DFT results

formula, symmetry, case, method, remark, result, measured
rhombohedral HgTl6, No. 148, -, r2SCAN meta-GGA, -, density 11.49 g cm⁻³; energy above the convex hull of competing phases 12 meV atom⁻¹; cohesion energy 1.85 eV/atom; D(EF) 0.49 per eV per atom, -
orthorhombic Sc3TaN4, No. 65, -, r2SCAN meta-GGA, -, density 7.01 g cm⁻³; energy above the convex hull of competing phases 35 meV atom⁻¹; cohesion energy 6.90 eV/atom; D(EF) 0.21 per eV per atom, -
orthorhombic AgMg2InS4, No. 31, -, r2SCAN+rVV10, -, energy separation to the next conduction band at the CBM 1.03 eV; closest approach in energy of the top valence band to the next lower band around the VBM 0.00 eV; hole effective mass in the lightest direction 0.70 m_0; effective hole mass mh* along the direction of largest mass 8.45 m_0; magnitude of the exchange splitting of the valence band edge 0.00 eV; vertical energy spacing from the valence band edge to the next band below 0.09 eV, -
Sr2ZnGe2O7, P-421m, -, an optimally tuned hybrid (PBE-based), -, tuned SR EXX fraction 29.3 %; second central moment of the Wannier function used in the tuning procedure 1.07 Å², -
BaAl2O(BO3)2, R32, -, r2SCAN meta-GGA, -, magnetic moment 0.0 μ_B/atom, -
AlB2-type MgB2, -, "wavelength: 633, thickness: 10", DFT (PBEsol), -, "smallest principal value of ħω_p 6.86 eV; principal plasma energy ratio ħω_p,mid/ħω_p,max 1; optical reflectance for 633 nm light 63 %; LSPR quality factor −ε′/ε″ (λ = 633 nm) 0.84; L* 78; a* 3", -
tetragonal ordered Mg0.5Zn0.5SiAs2, No. 82, -, "strained cells' levels (r2SCAN, without spin-orbit coupling)", -, hole deformation potential 1.7 eV, -
ErZnAsO, P4/nmm, -, r2SCAN+rVV10, -, ΔEf -2.1 eV/atom, -
orthorhombic Nb5Rh, No. 65, -, r2SCAN meta-GGA, -, magnetic moment 0.0 μ_B/atom, -
monoclinic ScV3O9, No. 11, "temperature: 300, mass of: Sc, mass: 138.9", "Boltzmann equation in r2SCAN, with Sc's mass set to 138.9", -, "average lattice thermal conductivity at 300 K (BTE, r2SCAN) with the atomic mass of one element changed 3.34 W/m·K; maximum directional κL at 300 K from the r2SCAN phonon Boltzmann transport equation with one element's mass modified 3.98 W/m·K; lattice thermal conductivity along the least conductive direction at 300 K (BTE, r2SCAN, one element's atomic mass modified) 2.92 W/m·K; ratio of κph along the most conductive direction to that along the least conductive at 300 K with one element assigned a different mass (Boltzmann transport, r²SCAN meta-GGA) 1.36; r2SCAN BTE isotope-pure κph at T = 300 K, averaged over directions, with one element assigned a different mass 3.34 W/m·K; mean relative phonon linewidth at 300 K (BTE, r2SCAN, one element's mass changed) 2.36 %", -
rhombohedral Ti5Al2C3, No. 166, -, r2SCAN meta-GGA, -, density 4.16 g cm⁻³; energy above the convex hull of competing phases 0 meV atom⁻¹; cohesion energy 6.18 eV/atom; D(EF) 0.31 per eV per atom, -
monoclinic NaTlS3, No. 8, -, "G0W0@r2SCAN, before the exciton", -, calculated fundamental gap from G0W0 without electron–hole interaction 2.33 eV, -
rhombohedral K3Au3Sb2, No. 166, -, rev-vdW-DF2, -, V/N 30 Å³/atom, volume = 29.83 Å³/atom (diffraction)
hexagonal Lu3Co11B4, No. 191, -, r2SCAN meta-GGA, the magnetic order is undecided, largest local moment 1.96 μB; spontaneous magnetization 0.60 T; spin polarization ratio at the Fermi energy (absolute value) 55 %; energy gain of the FM state over the most stable alternative spin configuration 2 meV per magnetic atom, -
monoclinic Ge2Te3, No. 5, -, vdW-DF-cx, -, V/N 32 Å³/atom, -
orthorhombic SiS, No. 62, -, HSE06 hybrid DFT, -, calculated energy gap 0.3 eV, -
orthorhombic CsBeF3, No. 62, -, HSE06+D3, -, calculated energy gap 9.0 eV, -
tetragonal Ta2Mo, No. 139, -, r2SCAN meta-GGA, -, relative width of the superconducting gap distribution on the Fermi surface (r2SCAN functional) 79 %; ξ_clean (r²SCAN) 129 nm; clean-limit London penetration depth 38 nm; twice the first moment of the Eliashberg function α²F(ω) in r2SCAN 196 meV²; ω_log (r2SCAN) 12.0 meV, -
orthorhombic AuSi, No. 74, -, r2SCAN+rVV10, -, density 9.57 g cm⁻³; energy above the convex hull of competing phases 120 meV atom⁻¹; cohesion energy 4.20 eV/atom; D(EF) 0.203 per eV per atom, -
rhombohedral YSc(BO3)2, No. 148, -, r2SCAN with independent particles and HSE06's gap, -, νd 58.3; variation of the optical absorption onset with polarisation 0.28 eV; independent-particle electronic dielectric constant 3.14; theoretical maximum solar cell efficiency for a film 500 nm thick 0.0 %; absorption coefficient at 589 nm 0.00 per μm, -
orthorhombic BaHgSn2, No. 63, -, r2SCAN+rVV10, -, V/N 31 Å³/atom, -
rhombohedral Zn3In2Te6, No. 146, -, "AMSET without the carriers' screening of phonons (r2SCAN's bands fitted to HSE06's, with spin-orbit coupling)", -, "polar optical phonon (POP) fraction of intrinsic hole scattering at 900 K 93 %; best-to-worst-axis S²σ ratio at 900 K from AMSET, at the hole concentration that maximises the best-axis S²σ 1.2; doping-optimised p-type AMSET power factor along the most favourable axis at 900 K 15.3 μW/(cm K²); hole conductivity σp from AMSET (10¹⁹ holes/cm³, 900 K) 23 S/cm; μp from AMSET at 900 K and 10¹⁹ holes/cm³ 14 cm² V⁻¹ s⁻¹", -
monoclinic Cs2ReF7, No. 15, -, r2SCAN meta-GGA, -, V/N 19 Å³/atom, -
Fe2GeSi, P4/mmm, -, r2SCAN+rVV10, -, "photon-energy span of the hyperbolic band 0.00 eV; CIE 1976 a,b chroma 5; L* 77; a* 4; b* value 3; smallest principal value of ħω_p 3.64 eV", -